First-principles data

BaS3Zr (space group R-3c) | DFT (PBEsol) | volume 24.3 Å3/atom
CdHgS2 (space group P3m1) | HSE06 hybrid DFT | theoretical lowest direct band-gap energy E_dir 1.131 eV
AlHf2Rh6Sc3 (space group Immm) | r2SCAN+SOC | volume 16.3 Å3/atom
AuCuLiPSe4 (space group I-4) | HSE06 hybrid DFT | theoretical VBM–CBM gap 1.38 eV
F3FrPb (space group R3c) | HSE06 hybrid DFT | volume 23.4 Å3/atom
O2Si (space group C2), -2.4% (010) biaxial strain | HSE06 hybrid DFT | volume 14.8 Å3/atom; vs experiment: unstrained O2Si (P3121): volume = 12.58 Å³/atom (diffraction)
YScV2O8 (space group I-4m2) | DFT-LDA | hole effective mass (harmonic mean over directions) 4.179 m_e
BaAgSn (space group P63/mmc) | DFT (PBEsol) | lowest Γ-point phonon frequency excluding acoustic modes (imaginary reported as negative) 49.01 cm⁻¹ | basal-plane ρe-ph at room temperature 61.36 micro-ohm cm | phonon-limited resistivity along the c axis at room temperature 195.8 micro-ohm cm | total EPC strength λ 0.857 | electron mean free path (EMFP) at room temperature 2.727 nm